## AuZn3 in Pmm2, on the lattice of AuAg3
DFT (PBEsol) results
remark: doubtful
average band velocity magnitude at EF: 11.01 10⁵ m/s

## GeZrO3 in R3m
MACE-MPA-0 (machine-learned potential) results
bulk modulus B0: 110 GPa

## LaCoGa6 in P4/mmm
HSE06 hybrid DFT results
bulk modulus B0: 91 GPa

## TiAu6Pb in C2/m
r2SCAN meta-GGA results
remark: doubtful
theoretical density: 15.51 g/cm3
a: 8.998 Å

## Pb4SnSe2Te3 in R3m, at 2 GPa
HSE06 hybrid DFT results
ΔV/V0: -3.924 %

## ZrTeSe4 in C2/m
rev-vdW-DF2 results
hole effective mass (harmonic mean over directions): 0.138 m0
G_VRH: 21.04 GPa
E_VRH: 51.63 GPa
Hill-averaged Poisson ratio: 0.227

## L12 Pt3Al, -0.8% biaxial strain in the (110) plane
DFT (PBEsol) results
volume: 14.4 Å3/atom

## akimotoite (MgSiO3) in R-3, -1.5% biaxial strain in the (11-20) plane
HSE06 hybrid DFT results
volume: 8.5 Å3/atom
observed: unstrained MgSiO3 (R-3): volume 8.75 Å³/atom (diffraction)

## C26H26Br2N2Se3 in P-1
r²SCAN+D3(BJ) results
CBM effective mass: 1.66 m0

## In2Al3P5 in R3m
DFT (PBEsol) results
remark: without LO-TO splitting
ω_max(Γ): 450 cm^-1

## USb2 in P4/nmm, +0.5% uniaxial strain along [100]
DFT (PBEsol) results
net magnetization: 0.00 Bohr magnetons per atom

## TiNiAl6 in C2/m, at 5 GPa
r2SCAN meta-GGA results
a: 8.908 Å
cell parameter along the b axis: 3.859 Å
cell length c: 7.172 Å
theoretical density: 3.925 g/cm3
average nearest-neighbor distance: 2.590 Å
smallest first-neighbour distance of titanium: 2.691 Å

## rutile SnO2 in P4_2/mnm, +3% biaxial strain in the (100) plane
HSE06 hybrid DFT results
cell length c: 3.284 Å
theoretical density: 6.798 g/cm3
average nearest-neighbor distance: 2.059 Å
smallest first-neighbour distance of tin: 2.059 Å
maximum first-shell Sn–neighbour separation r_max: 2.090 Å
strain component in the direction normal to (100): -3.748 %
observed: unstrained SnO2 (P42/mnm): density 7 g/cm³ (288 to 298 K); unstrained SnO2 (tetragonal, P42/mnm): a = 4.738, c = 3.187 Å

## Al4SnSiTe2 in I-4, +1% biaxial strain in the (001) plane
HSE06 hybrid DFT results
computed minimum direct band gap: 1.560 eV
strain energy: 1.443 meV per atom
average in-plane stress (σxx + σyy)/2 (tensile > 0): 0.812 GPa

## C16H48Ge4In2P2 in P-1
BLYP+D3(BJ) results
CBM effective mass: 0.52 m0

## KTlBiH in P3m1
DFT (PBEsol) results
G_VRH: 10.15 GPa
E_VRH: 25.61 GPa
C11: 50.32 GPa
C12: 20.94 GPa
C13: 9.55 GPa
C33: 14.92 GPa